Ba2RuTaO6 (P4/mmm) by LAK => net magnetic moment 0.11 μB per atom
PdNi (R-3m), lattice parameters set to CoNi values by DFT-LDA => net magnetic moment 0.43 μB per atom
CrO (P42/mmc), -0.8% biaxial strain in the (001) plane by r²SCAN => net magnetic moment 0.00 μB per atom
YVAs2 (P4/mmm), (001)-plane biaxial strain: +3% by GGA-PBEsol => net magnetic moment 0.00 μB per atom
IrCo3 (P-6m2) by GGA-PBEsol => net magnetic moment 1.32 μB per atom
Cr5B2Si (I4/mcm) by GGA-PBE => net magnetic moment 0.00 μB per atom
Mn2AlNbS6 (R3) by GGA-PBEsol => net magnetic moment 0.60 μB per atom
L10 FePt (P4/mmm) by DFT-LDA => net magnetic moment 1.59 μB per atom [expt.: net moment 1.7 μB/atom]